{"formula": "TaBS", "sg": "P-3m1", "xc": "r2SCAN", "atomic volume [Å3/atom]": 14.6}
{"formula": "LaO₂Sr", "sg": "I4₁/amd", "xc": "r2SCAN", "atomic volume [Å3/atom]": 17.0}
{"formula": "orthorhombic dimolybdenum carbide", "xc": "r2SCAN", "atomic volume [Å3/atom]": 12.4}
{"formula": "D03 Fe3Co", "sg": "Fm-3m", "xc": "r2SCAN", "atomic volume [Å3/atom]": 11.4}
{"formula": "TlYS2", "sg": "R-3m", "xc": "r2SCAN", "atomic volume [Å3/atom]": 26.2}
{"formula": "manganese ditelluride", "sg": "P3̄m1", "xc": "r2SCAN", "atomic volume [Å3/atom]": 27.3, "measured": "MnTe2 (Pa-3): volume = 27.89 Å³/atom (diffraction)"}
{"formula": "HfTiMoC3", "sg": "P-3m1", "xc": "r2SCAN", "atomic volume [Å3/atom]": 10.9}
{"formula": "CsNa2Ge2Cl7", "sg": "Fmm2", "xc": "r2SCAN", "atomic volume [Å3/atom]": 28.1}
{"formula": "silver zinc tin sulfide", "sg": "I4̄", "xc": "r2SCAN", "atomic volume [Å3/atom]": 23.0}
{"formula": "Lu₆N₄Rh", "sg": "I4/mmm", "xc": "r2SCAN", "atomic volume [Å3/atom]": 15.5}
{"formula": "AgBiO₂", "sg": "C2/c", "xc": "r²SCANh", "atomic volume [Å3/atom]": 18.0}
{"formula": "CsP₃Rb₄Sn", "sg": "C2/m", "xc": "r²SCAN+rVV10", "atomic volume [Å3/atom]": 33.2}
{"formula": "Se₄Y₃", "sg": "Pm3̄m", "xc": "r²SCAN+rVV10", "atomic volume [Å3/atom]": 26.4}
{"formula": "PdPt₂Zr", "sg": "Cmcm", "xc": "r2SCAN", "atomic volume [Å3/atom]": 16.3}
{"formula": "O₃TiV", "sg": "R32", "xc": "r²SCAN+U", "atomic volume [Å3/atom]": 10.4}
{"formula": "AlF₅Sn", "sg": "P2₁/c", "xc": "r2SCAN", "atomic volume [Å3/atom]": 13.8}
{"formula": "Ir₂Se₄Zn", "sg": "Fd3̄m", "xc": "r2SCAN", "atomic volume [Å3/atom]": 20.7}
{"formula": "Er2VO5", "sg": "Pnma", "xc": "r²SCAN+U", "atomic volume [Å3/atom]": 12.8}
{"formula": "Zr2OsPtSb2", "sg": "P-4m2", "xc": "PBEsol", "atomic volume [Å3/atom]": 21.0}
{"formula": "Sb₂W", "sg": "C2/m", "xc": "r²SCAN+rVV10", "atomic volume [Å3/atom]": 21.3}
{"formula": "AlAs₃In₄Li₂Se₄", "sg": "C2", "xc": "r²SCAN+rVV10", "atomic volume [Å3/atom]": 25.9}
{"formula": "hexagonal strontium nickelate", "sg": "P6₃/mmc", "xc": "r²SCAN+U", "atomic volume [Å3/atom]": 11.9}
{"formula": "In₂KO₃", "sg": "I4/mmm", "xc": "r2SCAN", "atomic volume [Å3/atom]": 17.7}
{"formula": "C₆LuNb₅", "sg": "C2/m", "xc": "r2SCAN", "atomic volume [Å3/atom]": 11.6}
{"formula": "Ca₃LiMg₅P₅S", "sg": "P3m1", "xc": "HSE06", "atomic volume [Å3/atom]": 21.1}
{"formula": "molybdenum trioxide", "sg": "R3c", "xc": "r²SCAN+U", "atomic volume [Å3/atom]": 13.4, "measured": "MoO3 (Pnma): volume = 12.68 Å³/atom (293 K, diffraction)"}
{"formula": "Bi₂F₉O₆Y₅", "sg": "Pc", "xc": "r2SCAN", "atomic volume [Å3/atom]": 13.7}
{"formula": "AsTa₉", "sg": "P4/nmm", "xc": "r²SCAN+rVV10", "atomic volume [Å3/atom]": 17.8}
{"formula": "Al₄AuPt", "sg": "P4/mmm", "xc": "r2SCAN", "atomic volume [Å3/atom]": 17.6}
{"formula": "ZnSb2", "sg": "P43212", "xc": "r²SCAN+rVV10", "atomic volume [Å3/atom]": 26.8}
{"formula": "La₂N₃NbO₃Ti", "sg": "Pm", "xc": "HSE06", "atomic volume [Å3/atom]": 12.7}
{"formula": "Li3MgPt4Te4", "sg": "P-43m", "xc": "r²SCAN+rVV10", "atomic volume [Å3/atom]": 19.8}